Simulation summary

formula	space group	case	functional	remark	result	experimental value
Y3InO6	Ia-3	-	DFT-r2SCAN	-	net magnetic moment μ 0.00 μB per atom	-
ordered MgSe0.5S0.5	R-3m	-	r2SCAN+rVV10	-	calculated energy band gap 2.65 eV	-
NaV3O7	Pmmn	-	r2SCAN+U	-	calculated energy band gap 1.02 eV	-
LuMoO4	C2/c	-	Boltzmann equation in r2SCAN	without scattering by spins	ratio of maximum to minimum directional lattice thermal conductivity at room temperature from the Boltzmann transport equation with the r2SCAN functional 1.27; 300 K lattice thermal conductivity (LTC) in the lowest-κ direction from r2SCAN Boltzmann transport calculations 4.57 W m⁻¹ K⁻¹; lattice thermal conductivity (κ_xx + κ_yy + κ_zz)/3 at room temperature in r2SCAN 5.24 W m⁻¹ K⁻¹	-
BiSc3Se2	C2/c	-	DFT-r2SCAN	-	formation energy per atom -1.44 eV atom⁻¹	-
Ta4Co2C	Fd-3m	-	DFT-r2SCAN	-	net magnetic moment μ 0.47 μB per atom	-
Sc4CoZn3	Im-3m	-	DFT-r2SCAN	-	net magnetic moment μ 0.00 μB per atom	-
Y2Ni2Sn	Immm	-	DFT-PBEsol	-	formation energy per atom -0.62 eV atom⁻¹	-
Ag2HgSnTe3S	Cm	-	r2SCAN+rVV10	-	bulk elastic modulus 40 GPa	-
Mo3N2	C2/m	(11-1) surface plane	DFT-r2SCAN	-	surface energy per unit area 2.46 J m⁻²	-
ZnNi2O4	I41/a	-	Boltzmann equation in r2SCAN+U	-	wave-like tunneling fraction of the lattice thermal conductivity at room temperature from the Boltzmann transport equation with r2SCAN+U 2.00 %; r2SCAN+U BTE mode-averaged phonon linewidth normalized by frequency at room temperature 1.00 %	-
Ba2WO5	Pnma	-	DFT-HSE06	-	high-frequency dielectric constant 3.94; lowest zone-centre optical mode frequency -18 1/cm; highest zone-centre vibrational frequency including the LO shift 869 1/cm	-
MgZn7O8	P3m1	-	Boltzmann equation in the hybrid HSE06	-	max-to-min anisotropy ratio of the phonon thermal conductivity at room temperature from HSE06 BTE calculations 1.12; smallest principal value of the lattice thermal conductivity tensor at room temperature (HSE06) 33.1 W m⁻¹ K⁻¹; mean frequency-normalised phonon linewidth at room temperature from HSE06 Boltzmann transport 0.90 %; mean phonon thermal conductivity at room temperature from Boltzmann transport with the HSE06 hybrid functional 34.40 W m⁻¹ K⁻¹	-
GaAl2N3	Cm	-	DD-RSH-CAM with spin-orbit coupling	-	calculated energy band gap 5.40 eV	GaAl2N3 (alloy, P63mc): band gap 4.87 eV (film, optical transmittance and reflectance)
wolframite-type GaTaO4	P2/c	-	DFT-HSE06	-	calculated energy band gap 5.17 eV	band gap 4.61 eV (powder, diffuse reflectance)
SrMg3SnN4	Cm	-	Kwant, on bands from HSE06 with spin-orbit coupling	-	tunnelling current density under 0.3 V reverse bias -3.07 log₁₀ of A/cm²	-
YPt2In	P63/mmc	(0001) surface	DFT-r2SCAN	-	surface energy per unit area 1.32 J m⁻²	-
HgGa4Sb4Te	Cm	temperature: 300	r2SCAN+rVV10	-	κ_L along the highest-κ direction at room temperature (r2SCAN, BTE) 4.16 W m⁻¹ K⁻¹; average LTC at room temperature excluding isotope scattering, from r2SCAN Boltzmann transport calculations 2.98 W m⁻¹ K⁻¹; τ_4ph⁻¹/τ_tot⁻¹ for heat-carrying modes (r2SCAN-BTE, T = 300 K) 23.1 %; r2SCAN BTE mean free path Λ_50 at 50% thermal conductivity accumulation at room temperature 31.8 nm; lattice thermal conductivity κ_a at room temperature from r2SCAN BTE calculations 2.53 W m⁻¹ K⁻¹; BTE-calculated b-direction phonon thermal conductivity κ_ph at room temperature in r2SCAN 4.16 W m⁻¹ K⁻¹	-
CuHgSe2	I-42d	-	DFT-HSE06	-	net magnetic moment μ 0.10 μB per atom	-
Th3IrTe2	P4/mmm	-	DFT-r2SCAN	the magnetic order is undecided	maximum local moment m_max 0.22 μB; net magnetization 0.08 T; Fermi-level spin polarization magnitude 21 %; energy gain of the FM state over the most stable alternative spin configuration 3 meV per magnetic atom	-
BaPr2NiO5	Immm	-	Boltzmann equation in r2SCAN+U	-	r2SCAN+U BTE mode-averaged phonon linewidth normalized by frequency at room temperature 9.62 %	-
Cu2CdSiTe2S2	Fmm2	temperature: 300	DFT-r2SCAN	-	c-axis phonon thermal conductivity κ_ph at room temperature (Boltzmann transport equation, r²SCAN meta-GGA) 1.87 W m⁻¹ K⁻¹	-
ordered CdTe0.5Se0.5	R3m	-	strained cells' levels (r2SCAN, without spin-orbit coupling)	-	electron deformation potential 3.7 eV	-
CoCu3Al4	P4/mmm	-	DFT-r2SCAN	-	formation energy per atom -0.30 eV atom⁻¹	-